At the r2SCAN+rVV10 level, AlPO4 in C222_1, #20 shows a volume of 14 Å³/atom. When AlPO4 (P3221) is measured, the volume is 12.88 Å³/atom (298 K, diffraction).
According to r2SCAN, BaHf2SnO6 in R3m has a calculated Kane energy of the transition across the least direct gap of 2.04 eV.